First-principles data

- WMoAl10 [P312]: EAM (force field) volume per atom 17 A^3/atom
- tetragonal Mo1 O9 Re2 [P4/mmm]: WC (remark: doubtful: it includes the strain energy of another functional's geometry) enthalpy of formation -1.8 eV per atom
- rhombohedral Cl2 Li5 N1 [R-3m], +1.5% [1-100] uniaxial strain, lateral dimensions fixed: r2SCAN average nearest-neighbor distance 2.191 Å, minimum distance from Cl to its nearest neighbors 2.517 Å, d_max from Cl to its first coordination shell 2.590 Å
- O6 Re1 W1, 2D sheet: PBE lattice parameter a 3.743 Å, b-axis length 3.778 Å, average nearest-neighbor distance 1.809 Å, vertical distance between the top and bottom atoms 6.356 Å, minimum distance from W to its nearest neighbors 1.693 Å, d_max from W to its first coordination shell 1.974 Å
- orthorhombic In1 Se1 Te1 Tl1 [Ima2], -1% isotropic strain within the (010) plane: PBE volume per atom 32 A^3/atom
- orthorhombic Cd3 Mg1 S4 [Amm2]: PET-MAD-S 1.6 (machine-learned potential) volume per atom 25 A^3/atom
- WSeTe, sheet, -1.2% biaxial strain in its plane: PBEsol conduction band minimum below the vacuum level 3.5 eV
- hexagonal CsMgCl3 [P63/mmc], +0.75% uniaxial strain along [0001]: r²SCAN+rVV10 hole effective mass (harmonic mean over directions) 1.853 mₑ, total energy per atom referenced to zero strain 0.195 meV per atom, axial stress under uniaxial loading (tensile positive) 0.466 GPa
- Fe3RhN [Pm-3m], -0.8% biaxial strain in the (111) plane: MACE-MPA-0 (machine-learned potential) volume per atom 11 A^3/atom
- hexagonal Mo1 Se4 W1 [P-6m2]: rev-vdW-DF2 single-crystal elastic constant C33 50.04 GPa, single-crystal elastic constant C44 16.97 GPa, Voigt-Reuss-Hill Poisson ratio ν_VRH 0.207
- cubic perovskite SrNbO3 [Pm-3m], -0.75% isotropic strain within the (001) plane: PBE volume per atom 13 A^3/atom [experimental value: unstrained SrNbO3 (Pnma): volume = 13.07 Å³/atom (diffraction)]
- tetragonal Al1 Co1 Cu1 Ni1 [P4mm], lattice parameters set to PtNiCuAl values: PBEsol total magnetic moment per atom 0.5 μB/atom
- hexagonal Re1 Se4 Sn1 [P-6m2]: r2SCAN density of states within about 0.2 eV of the Fermi energy 0.440 states/eV per atom
- orthorhombic Ga1 Zn3 [Immm], +2% isotropic strain within the (001) plane: PBE density of states within about 0.2 eV of the Fermi energy 0.294 states/eV per atom, mean Fermi velocity ⟨vF⟩ 12.81 10⁵ m/s, average of the two in-plane principal stresses (tension taken as positive) 1.541 GPa
- cubic Cd1 Mg3 O4 [Pm-3m]: TPSS calculated Eg (direct) 3.185 eV
- monoclinic Pb1 Si2 [C2/m]: WC density of states at the Fermi level 0.090 states/eV per atom
- orthorhombic Ir1 O8 Ru3 [Cmmm]: GFN1-xTB (tight binding) GH 67.85 GPa, Young's modulus (Voigt–Reuss–Hill average) 179.9 GPa, Voigt-Reuss-Hill Poisson ratio ν_VRH 0.326, longitudinal acoustic velocity (polycrystalline average) 5.730 km/s, S-wave velocity of the polycrystalline material 2.913 km/s, Debye temperature (elastic) 439.8 K
- VO2(B) [C2/m]: LDA total magnetic moment per atom 0.3 μB/atom
- cubic ZnSe, +2.4% uniaxial strain parallel to [110]: Stillinger-Weber (force field) volume per atom 23 A^3/atom [experimental value: unstrained ZnSe (F-43m): volume = 22.55 Å³/atom (diffraction)]
- orthorhombic Ga2 S4 Zn1 [Ama2]: GLLB-SC calculated E_gap 2.7 eV
- cubic Co [Fm-3m]: PBE (remark: doubtful) density of states within about 0.4 eV of the Fermi energy 2.254 states/eV per atom
- cubic As3 In4 Sb1 [P-43m]: B3PW91 calculated E_gap 0.0 eV
- cubic Ag2 In1 Mg1 [Fm-3m]: PBE lowest ω_opt(Γ) (< 0 if imaginary) 79.46 cm⁻¹
- monoclinic As1 Ga6 P4 Sb1 [Cm]: GFN1-xTB (tight binding) compression modulus 65 GPa
- InGaAlN3 [Imm2]: PBE compression modulus 157 GPa
- LaLuO3 [P3m1]: SevenNet-l3i5 (machine-learned potential) lowest ω_opt(Γ) (< 0 if imaginary) 89.53 cm⁻¹
- tetragonal O6 Sn1 Sr2 Zr1 [I4/m], under biaxial strain of +2.25% in the (001) plane, other dimensions fixed: vdW-DF-cx (remark: doubtful) hole effective mass (harmonic mean over directions) 2.173 mₑ
- rhombohedral Cl1 Cu3 S3 Te1 [R3m], -0.8% isotropic strain within the (10-10) plane: LAK (remark: doubtful) hole effective mass (harmonic mean over directions) 0.771 mₑ
- Li2TaNbO6 [R-3]: PBEsol electron effective mass 0.61 mₑ
- cubic Ca1 Cl8 Li6 [Fm-3m]: SevenNet-0 (machine-learned potential) enthalpy of formation -2.0 eV per atom
- trigonal Hf3 S8 Ti1 [P-3m1]: PBE+rVV10L hole effective mass (harmonic mean over directions) 0.784 mₑ
- Heusler TiCo2Sn, at p = 4.5 GPa: LAK total magnetic moment per atom 0.5 μB/atom [experimental value: TiCo2Sn (L2_1 Heusler, Fm-3m) at ambient pressure: saturation moment per atom = 0.4925 μB (5 K, SQUID magnetometry)]